MnGa [Cmcm] | DFT (PBEsol) | density of states within about 0.2 eV of the Fermi level 0.540 states/eV per atom | mean Fermi velocity 3.701 10⁵ m/s | spin polarisation near the Fermi level -8.26 % | largest spin moment on one atom 2.534 μB
SrMgZnGa2 [I-4m2, no. 119], at 3 GPa | r2SCAN+D3(BJ) | density of states within about 0.2 eV of the Fermi level 0.373 states/eV per atom
Cu2ZnPbS2Se2 [Fmm2, no. 42] | DFT (PBEsol) | density of states within about 0.2 eV of the Fermi level 0.301 states/eV per atom | shear modulus (Hill average) 21.87 GPa | Young's modulus (Hill average) 59.19 GPa | Poisson's ratio (Hill average) 0.353 | longitudinal speed of sound in a polycrystal 4.025 km/s | transverse speed of sound in a polycrystal 1.918 km/s
HfMoS4 [R3m, no. 160] | r2SCAN+rVV10 | density of states within about 0.2 eV of the Fermi level 0.202 states/eV per atom
D019 Fe3Ga, -0.8% axial strain in the [0001] direction | DFT-LDA | density of states within about 0.2 eV of the Fermi level 1.112 states/eV per atom | spin polarisation near the Fermi level 11.15 % | largest spin moment on one atom 1.734 μB | energy relative to the unstrained cell 0.744 meV/atom | uniaxial stress, positive in tension -2.585 GPa [lab value: unstrained Fe3Ga (Fm-3m): ordered moment 1.7 μB (for Fe)]
TiNbGaAl [Pmmm], +2% biaxial strain in the (100) plane, other dimensions held | r2SCAN meta-GGA | density of states within about 0.2 eV of the Fermi level 0.539 states/eV per atom | mean Fermi velocity 4.967 10⁵ m/s | energy relative to the unstrained cell 11.67 meV/atom | mean in-plane stress, positive in tension 5.467 GPa
SrGaSn3 [I4mm, no. 107] | rev-vdW-DF2 (remark: doubtful: this method may have relaxed the cell to another structure than the given one) | density of states within about 0.2 eV of the Fermi level 0.471 states/eV per atom
Co4ZrTaSi4 [Cmmm, no. 65], +1.6% (001) biaxial strain, out-of-plane dimension fixed | MS-B86bl | density of states within about 0.2 eV of the Fermi level 0.421 states/eV per atom | energy relative to the unstrained cell 10.21 meV/atom | mean in-plane stress, positive in tension 7.772 GPa